Crystal	Symmetry	Case	Functional	Remark	Result	measured
K2ZrSe3	Cmc21	-	r2SCAN	-	magnetic moment 0.00 Bohr magnetons per atom	-
wurtsalt ZnZrN2	#156	-	an optimally tuned hybrid (PBE-based, with a spin-orbit correction)	-	calculated difference between the minimum direct gap and the fundamental gap with the optimally tuned hybrid functional 0.67 eV	-
monoclinic Ag2GeSeS2	#9	bands: hse06, direction: fastest, kelvin: 300, field: 100, length: 50	ensemble Monte Carlo (on r2SCAN's valleys corrected by HSE06)	-	transient electron drift velocity averaged over the initial 50 nm at 100 kV/cm 2.76 10⁷ cm/s; Monte Carlo electron mobility along the field 930 cm² V⁻¹ s⁻¹	-
BiInTe	Pnma	-	Boltzmann equation in r2SCAN+rVV10	-	proportion of κL due to wave-like phonon tunnelling at 300 K (Boltzmann equation, r2SCAN) 1.76 %; ratio of maximum to minimum directional lattice thermal conductivity at 300 K from the Boltzmann transport equation with the r2SCAN functional 3.66; minimum over directions of the lattice thermal conductivity κl at 300 K from r2SCAN Boltzmann transport 1.15 W/mK; mean relative spectral width of the phonon modes at 300 K from Boltzmann transport theory at the r²SCAN level 1.03 %; isotropic average of the lattice thermal conductivity tensor at 300 K (Boltzmann transport, r2SCAN meta-GGA) 2.40 W/mK	-
orthorhombic InOF	#70	-	r2SCAN	-	calculated direct band gap 2.14 eV	-
zinc-blende GaP	-	-	HSE06	-	cell volume per atom 20.4 Å³/atom	volume 20.24 Å³/atom (diffraction)
orthorhombic Al4SiO7	#31	-	DD-r2SCANH	-	calculated band gap 5.83 eV	-
monoclinic Li2PdO3	#12	(131) surface	r2SCAN	-	specific surface energy 1.30 J/m²	-
monoclinic Hg2CdS3	#9	-	HSE06	-	calculated direct band gap 0.92 eV; calculated band gap with SOC 0.91 eV; ρ 6.54 g cm⁻³; E_hull (compound itself excluded from the hull) 2 meV/atom	-
orthorhombic La3InO6	#36	-	r2SCAN	-	a-axis lattice thermal conductivity at 300 K (r2SCAN, phonon BTE) 2.99 W/mK; lattice thermal conductivity along the b axis at 300 K (BTE, r2SCAN) 2.63 W/mK; lattice thermal conductivity along [001] at 300 K obtained by solving the BTE with r2SCAN force constants 3.88 W/mK; Λ at κ_cum/κL = 0.5 (r2SCAN phonon BTE, 300 K) 45.6 nm; r2SCAN-BTE orientationally averaged lattice thermal conductivity at 300 K in the isotopically pure limit 3.17 W/mK; r2SCAN BTE 4ph share of heat-carrying phonon scattering at T = 300 K 6.8 %	-
trigonal Cd2MnTe3	#156	temperature: 300, mass of: Mn, mass: 112.4	Boltzmann equation in the hybrid HSE06, with Mn's mass set to 112.4	without scattering by spins	b-axis lattice thermal conductivity κ_lat at 300 K with mass substitution on one element (HSE06, phonon BTE) 6.30 W/mK; κ_lat,c (300 K, BTE, HSE06, mass substitution on one element) 5.98 W/mK	-
cubic Y3Sc2Al3O12	#230	-	r2SCAN	-	r2SCAN high-frequency relative permittivity 3.66	-
orthorhombic TiMoN2	#59	-	r2SCAN+DMFT at 600 K with no U on the anions	-	optical spectral weight ratio SW_DMFT/SW_band (0.5 eV cutoff) 85 %; DMFT-calculated visible light transmission (VLT) through a 10 nm metal layer 20 %; DMFT solar absorptance of a flat surface 53.3 %; DMFT-calculated linear absorption coefficient for 5000 nm light 17.6 per μm; DMFT reflectance at 5000 nm 79 %; PM-phase bandgap Eg in the DMFT calculation of optical spectra 0.0 eV	-
orthorhombic SrRh2Al10	#63	-	r2SCAN	-	magnetic moment 0.00 Bohr magnetons per atom	-
monoclinic GdMoO4F	#14	-	r2SCAN+U	without scattering by spins	κL along a at 300 K (BTE, r2SCAN+U) 2.10 W/mK; lattice contribution to the thermal conductivity along b at 300 K (Peierls–Boltzmann equation, r2SCAN with a Hubbard U correction) 1.86 W/mK; lattice thermal conductivity along the c axis at 300 K (BTE, r2SCAN+U) 2.45 W/mK; r2SCAN+U Boltzmann-transport lattice thermal conductivity κl along the highest-κ direction at 300 K 2.45 W/mK; r2SCAN+U BTE mean phonon thermal conductivity at 300 K neglecting phonon-isotope scattering 2.12 W/mK	-
AgCd2AlSe2S2	Cm	-	strained cells' stresses (r2SCAN+rVV10)	-	AMSET input longitudinal modulus 73 GPa	-